We ran PBE+D3(BJ) on In3B5N8 (space group P3m1) and found that its density of states within about 0.4 eV of the Fermi level is 0.263 states/eV per atom.
We ran GGA-PBEsol on La3FeAl2O9 (space group P4/mmm) (-2.4% biaxial strain in the (001) plane) and found that its density of states within about 0.4 eV of the Fermi level is 0.156 states/eV per atom, its spin polarisation near the Fermi level is -46.15 %, its largest spin moment on one atom is 1.908 μB, its energy relative to the unstrained cell is 17.39 meV/atom and its mean in-plane stress, positive in tension is -11.19 GPa.
We ran rev-vdW-DF2 on Ta4NbCr3C4 (space group Pm) ([001]–[010] shear strain: +3.6%) and found that its density of states within about 0.4 eV of the Fermi level is 0.569 states/eV per atom.
When Pt10Tl2AsP (space group Pmmm) (under uniaxial strain of -2.4% in the [100] direction, other dimensions fixed) is calculated with revPBE, the density of states within about 0.4 eV of the Fermi level is 0.236 states/eV per atom.
We ran rev-vdW-DF2 on Ti2TaMoSe8 (space group Pmm2) (under biaxial strain of -1.2% in the (010) plane) and found that its density of states within about 0.4 eV of the Fermi level is 0.520 states/eV per atom, its energy relative to the unstrained cell is 3.581 meV/atom and its mean in-plane stress, positive in tension is -2.156 GPa.
When TiMoN2 (space group Cc) (under biaxial strain of +1.5% in the (100) plane) is calculated with GGA-PBEsol, the density of states within about 0.4 eV of the Fermi level is 0.376 states/eV per atom, the energy relative to the unstrained cell is 9.120 meV/atom and the mean in-plane stress, positive in tension is 10.37 GPa.
When chromium antimonide (space group Cmcm) is calculated with GGA-PBEsol, the density of states within about 0.4 eV of the Fermi level is 0.601 states/eV per atom, the spin polarisation near the Fermi level is 26.97 %, the largest spin moment on one atom is 2.631 μB and the energy relative to the P63/mmc structure is -0.14 meV/atom. Measurements on CrSb (P63/mmc) find an ordered moment of 2.5 μB (for Cr, 5 K, neutron powder diffraction).
We ran WC on Mg2Cu (space group Fddd) and found that its density of states within about 0.4 eV of the Fermi level is 0.337 states/eV per atom.